- monoclinic thallium indium disulfide: DFT-r2SCAN volume 28.4 A^3/atom [expt.: TlInS2 (P63/mmc): volume 23.43 Å³/atom (diffraction)]
- KSr3VAs4 (R3m): DFT-PBE calculated E_g 0.74 eV
- Zr4Ga2As3S3 (Cmm2, #35): DFT-PBE volume 18.3 A^3/atom
- half-Heusler CrNiSb: DFT-PBE volume 17.1 A^3/atom
- BaMgZnSb2 (I-4m2, #119): DFT-HSE06 calculated lowest direct bandgap 0.89 eV
- K2Ca3Cu2O4(CO3)2 (Cmce, #64): DFT-r2SCAN net spin moment 0.00 μB per atom
- orthorhombic potassium dihydrogen arsenate: G0W0 with the Bethe-Salpeter equation (from r²SCAN) calculated optical band gap (G0W0-BSE) 6.27 eV, G0W0-BSE energy of the first direct exciton 6.27 eV, calculated exciton binding energy E_b accounted for in the optical band gap 1.49 eV
- VCrH2 (C2/m, #12): DFT-r2SCAN formation enthalpy -0.11 eV atom⁻¹
- elpasolite Rb2KCuF6: DFT-r2SCAN volume 16.8 A^3/atom
- Pb2GaSbO6 (Fm-3m, #225): DD-r²SCANH with spin-orbit coupling calculated E_g 2.97 eV
- InWO4 (P-1, #2): DFT-r2SCAN shear modulus 77 GPa, E-modulus 204 GPa
- Ba3GaGeH5 (R3m, #160): DFT-r2SCAN formation enthalpy -0.60 eV atom⁻¹